formula & symmetry & system & functional & V/N [Å³/atom] & observed \\
\hline
InGaAsP & P-4m2 & 2:2 superlattice & GFN1-xTB (tight binding) & 24.5 & - \\
clausthalite (PbSe) & - & - & MACE-MPA-0 (machine-learned potential) & 30.2 & volume 28.45 Å³/atom (120 K, diffraction) \\
Co2Ni2SiGe3 & Pm & 1 + 1 superlattice & PET-OMat-S (machine-learned potential) & 13.1 & - \\
Al3Ga3As2Sb4 & Pm & 1:1 superlattice & PBE & 28.0 & - \\
SiGeTeS3 & P2 & 2 + 2 superlattice & PBE & 27.6 & - \\
W2Re & Fmmm & - & MACE-MPA-0 (machine-learned potential) & 15.7 & - \\
SnPbSSe & Pmn21 & 4 + 4 superlattice & rVV10 & 28.3 & - \\
Hf4CN & I-4m2 & - & MACE-MPA-0 (machine-learned potential) & 15.9 & - \\
MnPtSe2 & Pmma & - & PBEsol & 17.6 & - \\
TiRu2Al & P4/mmm & - & SevenNet-0 (machine-learned potential) & 14.2 & - \\
ScCdInC2 & P-4m2 & - & MACE-MPA-0 (machine-learned potential) & 17.5 & - \\
ordered InP0.5Sb0.5 & P-4m2 & - & PBEsol+D3 & 29.6 & - \\